First-principles data

Q: What does r2SCAN+U give for K2CuV2O8 (P21)?
A: The energy relative to competing phases is 121 meV atom⁻¹.

Q: What does HSE give for KZnH3 (P212121)?
A: The theoretical energy gap is 5.2 eV.

Task: estimate the HSE result for RaBe2As2 (Pnma).
Answer: theoretical energy gap 0.7 eV

Q: What does HSE give for LaYO2F2 (R3m, rhombohedral)?
A: The theoretical minimum direct energy gap is 6.15 eV, the D_calc is 5.69 g/cc and the energy relative to competing phases is 35 meV atom⁻¹.

Q: What does r2SCAN+U give for Ni7Co2O10 (P-1)?
A: The incompressibility is 191 GPa.

Q: What does HSE give for Ra2Ba2O(O2)3 (Pmma, orthorhombic)?
A: The theoretical energy gap is 4.0 eV.

Q: What does GGA-PBEsol give for Y2GaSn (P21/m)?
A: The modulus of elasticity in shear is 47 GPa and the Young modulus is 116 GPa.

Q: What does r²SCAN give for NaAu3Hf2O6 (C2/m)?
A: The total magnetic moment per atom is 0.0 Bohr magnetons per atom.

Task: estimate the r²SCAN result for cerium nitride (CeN) (Fm-3m, cubic).
Answer: incompressibility 123 GPa
Measurements on it find a bulk modulus of 153 GPa (X-ray diffraction under pressure).

Task: estimate the r²SCAN result for KSi3As3 (Pbam, orthorhombic).
Answer: heat of formation -0.3 eV per atom

Task: estimate the r2SCAN+rVV10 result for tin disulfide (SnS2) (Pnma, orthorhombic).
Answer: modulus of elasticity in shear 24 GPa and Young modulus 61 GPa

Q: What does r²SCAN give for the (100) surface of NiIrP6 (Pmmn)?
A: The surface energy γ is 1.1 J/m².

Q: What does r²SCAN give for BaMg5Ge3 (Pnma, orthorhombic)?
A: The modulus of elasticity in shear is 38 GPa and the Young modulus is 90 GPa.

Q: What does a learned potential, on slabs that it relaxed and DFT didn't give for Ta3InC2 (P63/mmc, hexagonal)?
A: The Wulff-averaged surface energy from slabs optimized by a machine learning interatomic potential without DFT relaxation is 2.45 J/m², the relative area of the predominant {hkl} family on the equilibrium crystal shape (ECS), from MLIP-optimized slabs without DFT reoptimization is 30 %, the Wulff shape flatness (MLIP-relaxed slabs, no DFT relaxation) is 1, the elongation of the equilibrium crystal shape from slabs relaxed with a machine-learned potential rather than DFT is 1 and the sphericity Ψ of the Wulff construction from slabs optimized with a machine-learned interatomic potential and not with DFT is 0.94.

Q: What does r²SCAN give for CsIr4Ge3 (P4/mmm, tetragonal)?
A: The total magnetic moment per atom is 0.0 Bohr magnetons per atom.

Task: estimate the r²SCAN result for La6Cu7Sb8 (R3, rhombohedral).
Answer: incompressibility 73 GPa

Q: What does HSE give for CuHgTeI (Pna21, orthorhombic)?
A: The theoretical minimum direct energy gap is 1.71 eV.

Task: estimate the r²SCAN result for Ba9W7O27 (R-3m, rhombohedral).
Answer: maximum atomic magnetic moment μ_max 0.65 μB, magnetic polarization J 0.00 T, absolute spin polarisation at the Fermi level 0.00 % and E(lowest non-FM order) − E(FM) -119 meV per magnetic atom

Task: estimate the PBEsol against the same mixture relaxed again result for Cr17FeSi36 (P4/mmm) (compare: mixture).
Answer: PBEsol decomposition energy ΔE_decomp (compound minus competing-phase mixture) 15 meV atom⁻¹

Task: estimate the r²SCAN result for Zr5ZnSb3 (P63/mcm, hexagonal).
Answer: total magnetic moment per atom 0.0 Bohr magnetons per atom

Q: What does r2SCAN+rVV10 give for Cs3Al12O5N9 (P-42m)?
A: The modulus of elasticity in shear is 17 GPa and the Young modulus is 43 GPa.

Task: estimate the r²SCAN result for a (111)-oriented surface of CoPt (Cmcm, orthorhombic).
Answer: surface energy γ 1.9 J/m²

Q: What does r²SCAN give for a (103)-oriented surface of Hf2ZrC3 (Immm, orthorhombic) (remark: on (103), N next to Hf, H to C and Hf)?
A: The DFT-r2SCAN reaction barrier for NH3 dissociation from the adsorbed molecular precursor is 0.88 eV and the r2SCAN transition-state energy for NH3 dissociation is 0 eV.

Q: What does r²SCAN give for LiTaSiO5 (Pnma, orthorhombic)?
A: The heat of formation is -3.0 eV per atom.